NaBiTi2O6 (space group R3); r2SCAN; density: 5.99 g/cm³; energy above competing phases: 12 meV/atom; cohesive energy: 5.62 eV/atom [lab value: Na0.5Bi0.5TiO3 (alloy, rhombohedral perovskite, R3c): density 6.01 g/cm³ (ceramic, X-ray density, powder XRD Rietveld)]
ordered Cd0.5Zn0.5Cl2 (space group I-4, no. 82); HSE06; computed band gap: 4.98 eV
AlReO2F4 (space group P4/mmm, no. 123); r²SCAN+rVV10; volume: 12.9 Å³ per atom
VSi2 (space group Fddd, no. 70); r2SCAN; formation energy: -0.44 eV per atom [lab value: VSi2 (P6422): formation enthalpy -112 kJ/mol, or -0.388 eV per atom (give or take 0.021, by high-temperature calorimetry)]
CsYZnTe3 (space group Cmcm, no. 63); a calculation of effective masses (r²SCAN on HSE06's structure, without spin-orbit coupling); hole mass in the lightest direction: 0.21 mₑ; hole mass in the heaviest direction: 3.97 mₑ; density-of-states mass of the holes: 0.89 mₑ; least vertical distance from the holes' band to the next, near its edge: 0.11 eV; holes' least distance to the next band, among the states near their edge: 0.05 eV
La5Cu4P4O4Cl2 (space group I4/mmm, no. 139); PBEsol, at 300 K with vibrations; volume at 300 K with vibrations by PBEsol: 17.38 Å³ per atom
Ta8CPTe8 (space group P422); a learned potential, on a structure that the potential relaxed and DFT didn't; volume by a learned potential, on a structure that it relaxed and DFT didn't: 27.91 Å³ per atom; formation energy by a learned potential, on a structure that it relaxed and DFT didn't: -0.412 eV per atom; energy above rivals by a learned potential, on a structure that it relaxed and DFT didn't: 165 meV per atom
Ga2S3 (space group R3m, no. 160); r²SCAN+rVV10 (remark: without LO-TO splitting); highest zone-center phonon frequency: 430 cm⁻¹ [lab value: Ga2S3 (Cc): highest zone-centre phonon 411 cm⁻¹ (powder, infrared spectroscopy)]
KLi6I7 (space group Cmc21, no. 36); r²SCAN+rVV10; net magnetic moment: 0.00 μB per atom
NaCuS (space group Cmcm, no. 63); HSE06; computed least direct gap: 2.14 eV
Ca2PdPt (space group Fm-3m, no. 225); phonons alone in PBEsol, at 300 K; mean free path of electrons at 300 K: 30.5 nm
Li2BeSi (space group R-3m); PBEsol; volume: 13.5 Å³ per atom
ZnHfS3 (space group Cmc21, no. 36); r²SCAN+rVV10; net magnetic moment: 0.00 μB per atom
PdSeO3 (space group C2/m); Boltzmann equation in r²SCAN+rVV10; mean lattice thermal conductivity at 300 K by the Boltzmann equation in r2SCAN: 4.30 W/(m K); lattice thermal conductivity in its worst direction at 300 K by the Boltzmann equation in r2SCAN: 1.74 W/(m K); share of the lattice thermal conductivity that is tunnelling between modes at 300 K by the Boltzmann equation in r2SCAN: 5 %
NaZn2ScO4 (space group R-3m, no. 166); HSE06; computed least direct gap: 3.75 eV; density: 4.61 g/cm³; energy above competing phases: 16 meV/atom
BaCu2Sb2 (space group I4/mmm, no. 139); r²SCAN+rVV10, from the optical spectrum; plasma energy of the free electrons: 2.91 eV